First-principles data

## LuFe2O4 (space group C2/m), +1% biaxial strain in the (001) plane
GGA-PBE results
unit-cell parameter a: 5.926 Å
unit cell dimension b: 3.468 Å
c-axis lattice parameter: 8.630 Å
D<sub>calc</sub>: 6.779 g/cc
mean nearest-neighbour distance: 2.006 Å
d<sub>min</sub>(Fe–first shell): 1.963 Å
experimental value: LuFe2O4 (C2/m): a = 5.956, b = 3.437, c = 8.643 Å (synchrotron X-ray and neutron powder diffraction, on the paper's own axes)

## trigonal ZnAl<sub>2</sub>CGe (space group P3m1, trigonal), P = 4 GPa
GGA-PBE results
remark: doubtful
unit-cell parameter a: 3.349 Å
c-axis lattice parameter: 8.037 Å
D<sub>calc</sub>: 4.339 g/cc
mean nearest-neighbour distance: 2.238 Å
d<sub>min</sub>(Ge–first shell): 2.648 Å
longest Ge bond length in the first coordination shell: 2.677 Å

## tetragonal MgGd<sub>2</sub>Ge<sub>2</sub> (space group P4/mbm, tetragonal)
PBE+U results
unit-cell parameter a: 7.342 Å
c-axis lattice parameter: 4.315 Å
experimental value: a = 7.291, c = 4.283 Å (diffraction)

## hexagonal WSSe (space group P-6m2, hexagonal)
PBE+D3(BJ) results
unit-cell parameter a: 3.215 Å
c-axis lattice parameter: 24.95 Å
D<sub>calc</sub>: 8.771 g/cc
mean nearest-neighbour distance: 2.462 Å
d<sub>min</sub>(Se–first shell): 2.523 Å
longest Se bond length in the first coordination shell: 2.529 Å

## hexagonal YVCo<sub>3</sub>Si (space group P6/mmm, hexagonal)
GGA-PBE results
unit-cell parameter a: 5.183 Å
c-axis lattice parameter: 7.249 Å

## orthorhombic PtNi<sub>6</sub>CuAl<sub>8</sub> (space group Pmmm, orthorhombic)
DFT-LDA results
unit-cell parameter a: 2.864 Å
unit cell dimension b: 5.724 Å
c-axis lattice parameter: 11.62 Å
D<sub>calc</sub>: 7.204 g/cc
mean nearest-neighbour distance: 2.471 Å
d<sub>min</sub>(Ni–first shell): 2.443 Å

## HfO2 (space group P42/nmc), +4.5% biaxial strain in the (001) plane
GGA-PBEsol results
unit-cell parameter a: 3.712 Å
c-axis lattice parameter: 5.059 Å
D<sub>calc</sub>: 10.03 g/cc
mean nearest-neighbour distance: 2.099 Å
d<sub>min</sub>(O–first shell): 2.099 Å
longest O bond length in the first coordination shell: 2.685 Å
experimental value: unstrained HfO2 (tetragonal, P42/nmc): density = 10 g/cm³ (high-temperature form)

## monoclinic ReTcB<sub>4</sub> (space group C2/m, monoclinic), (001)-plane biaxial strain: -0.75%
GGA-PBEsol results
unit-cell parameter a: 15.58 Å
unit cell dimension b: 2.863 Å
c-axis lattice parameter: 5.009 Å
D<sub>calc</sub>: 10.25 g/cc
mean nearest-neighbour distance: 1.938 Å
d<sub>min</sub>(Re–first shell): 2.207 Å